Calculations on CaZn4 (I4/mmm, no. 139) with DFT-r2SCAN (remark: metallic, and in good metals electrons carry most of the heat) yield an electronic thermal conductivity LσT at 300 K (Wiedemann–Franz) of 60 W m⁻¹ K⁻¹, a bulk-to-shear modulus ratio of 3.56, a longitudinal elastic wave velocity (vl) of 3.98 km s⁻¹, a vt of 1.80 km s⁻¹, a Debye sound velocity vD of 2.03 km s⁻¹, a Debye temperature of 228 K and a lower limit of lattice thermal conductivity of 0.60 W m⁻¹ K⁻¹. Calculations on Heusler Ni2TaAl with DFT-r2SCAN (remark: metallic, and in good metals electrons carry most of the heat) yield an electronic thermal conductivity LσT at 300 K (Wiedemann–Franz) of 12 W m⁻¹ K⁻¹, a bulk-to-shear modulus ratio of 3.16, a longitudinal elastic wave velocity (vl) of 5.39 km s⁻¹, a vt of 2.54 km s⁻¹, a Debye sound velocity vD of 2.86 km s⁻¹, a Debye temperature of 361 K and a lower limit of lattice thermal conductivity of 1.0 W m⁻¹ K⁻¹. Experimentally, it has a Debye temperature of 299 K (calorimetric, low-temperature specific heat). Calculations on D03 TaW3 with DFT-r2SCAN (remark: metallic, and in good metals electrons carry most of the heat) yield an electronic thermal conductivity LσT at 300 K (Wiedemann–Franz) of 160 W m⁻¹ K⁻¹, a bulk-to-shear modulus ratio of 2.34, a longitudinal elastic wave velocity (vl) of 4.96 km s⁻¹, a vt of 2.59 km s⁻¹, a Debye sound velocity vD of 2.90 km s⁻¹, a Debye temperature of 340 K and a lower limit of lattice thermal conductivity of 0.88 W m⁻¹ K⁻¹. With DFT-r2SCAN, we obtain for SrNiCuZn (R3m) (remark: metallic, and in good metals electrons carry most of the heat) an electronic thermal conductivity LσT at 300 K (Wiedemann–Franz) of 62 W m⁻¹ K⁻¹, a bulk-to-shear modulus ratio of 2.28, a longitudinal elastic wave velocity (vl) of 4.17 km s⁻¹, a vt of 2.19 km s⁻¹, a Debye sound velocity vD of 2.45 km s⁻¹, a Debye temperature of 269 K and a lower limit of lattice thermal conductivity of 0.65 W m⁻¹ K⁻¹. With DFT-r2SCAN, we obtain for PtAl4Ge (P4/mmm) (remark: metallic, and in good metals electrons carry most of the heat) an electronic thermal conductivity LσT at 300 K (Wiedemann–Franz) of 31 W m⁻¹ K⁻¹, a bulk-to-shear modulus ratio of 2.18, a longitudinal elastic wave velocity (vl) of 5.41 km s⁻¹, a vt of 2.88 km s⁻¹, a Debye sound velocity vD of 3.22 km s⁻¹, a Debye temperature of 367 K and a lower limit of lattice thermal conductivity of 0.91 W m⁻¹ K⁻¹. With DFT-r2SCAN, we obtain for HoCuGe (P6_3mc, no. 186) (remark: metallic, and in good metals electrons carry most of the heat) an electronic thermal conductivity LσT at 300 K (Wiedemann–Franz) of 21 W m⁻¹ K⁻¹, a bulk-to-shear modulus ratio of 1.61, a longitudinal elastic wave velocity (vl) of 4.42 km s⁻¹, a vt of 2.58 km s⁻¹, a Debye sound velocity vD of 2.86 km s⁻¹, a Debye temperature of 322 K and a lower limit of lattice thermal conductivity of 0.76 W m⁻¹ K⁻¹. Calculations on ZrZnGa2 (P4/mmm, no. 123) with DFT-r2SCAN (remark: metallic, and in good metals electrons carry most of the heat) yield an electronic thermal conductivity LσT at 300 K (Wiedemann–Franz) of 96 W m⁻¹ K⁻¹, a bulk-to-shear modulus ratio of 1.52, a longitudinal elastic wave velocity (vl) of 5.32 km s⁻¹, a vt of 3.15 km s⁻¹, a Debye sound velocity vD of 3.49 km s⁻¹, a Debye temperature of 408 K and a lower limit of lattice thermal conductivity of 1.0 W m⁻¹ K⁻¹. With DFT-r2SCAN, we obtain for NbRh2Cu (P4/mmm) (remark: metallic, and in good metals electrons carry most of the heat) an electronic thermal conductivity LσT at 300 K (Wiedemann–Franz) of 60 W m⁻¹ K⁻¹, a bulk-to-shear modulus ratio of 2.27, a longitudinal elastic wave velocity (vl) of 5.95 km s⁻¹, a vt of 3.13 km s⁻¹, a Debye sound velocity vD of 3.50 km s⁻¹, a Debye temperature of 432 K and a lower limit of lattice thermal conductivity of 1.2 W m⁻¹ K⁻¹.